AuFe (#123) by GAM → net magnetic moment μ 1.6 μB/atom
Co4IrTa (#216), (001) biaxial strain, ε = -1.5% by LDA (remark: doubtful) → cell volume per atom 11 Å3/atom
KO3Br (#11) by PBEsol → calculated smallest direct gap 4.247 eV
C3H9ClSi (P21/m), at 4 GPa by HSE06+BSE → binding energy E_bind of the lowest momentum-direct exciton 1.410 eV, real part of the complex refractive index at 589 nm with excitonic effects 1.780
PtSnS4 (#10) by rVV10 → ΔE_f -0.5 eV per atom
HfSc2Ca3O9 (#164) by PBEsol → DOS within ~0.4 eV of E_F 0.718 states/eV per atom
InGa4Al2N7 (R3m) by PBEsol → cell volume per atom 12 Å3/atom
CuFeSr2P2 (#187) by HSE06 (remark: not the ground state) → net magnetic moment μ 0.5 μB/atom
B4SbAsP2 (Pm), +1.5% shear strain between [010] and [001] by HSE06 → calculated energy gap 0.9 eV
Co2FeHf3 (#164), +6.75% shear, axes [11-20] and [1-100] by BEEF-vdW → DOS within ~0.4 eV of E_F 0.697 states/eV per atom, spin polarization near the Fermi level 20.31 %, highest spin magnetic moment among all atomic sites 0.941 μ_B
SnAgPd (#99), P = 4 GPa by PBEsol → cell volume per atom 17 Å3/atom
Cr2IrSbO8 (#65), lattice parameters set to IrCr2BiO8 values by PBEsol → net magnetic moment μ 0.3 μB/atom
BiPb2LaO6 (#148) by LDA (remark: doubtful) → hole effective mass (harmonic mean over directions) 3.653 m_e
La2Mn2O5 (Pbam), on the lattice of La2Cu2O5 by PBEsol → DOS within ~0.4 eV of E_F 0.353 states/eV per atom, spin polarization near the Fermi level -44.15 %, highest spin magnetic moment among all atomic sites 3.213 μ_B
Ga2Co2Yb (#139), (001) biaxial strain, ε = -3% by r2SCAN → nearest-neighbor distance averaged over all atoms 2.461 angstrom, minimum first-shell coordination distance d_min of Co 2.315 angstrom, distance from Co to its farthest first-shell neighbor 2.315 angstrom
SeO2 (#26) by HSE06+D3 → cell volume per atom 15 Å3/atom; vs expt.: SeO2 (P42/mbc): volume 14.65 Å³/atom (173 K, diffraction)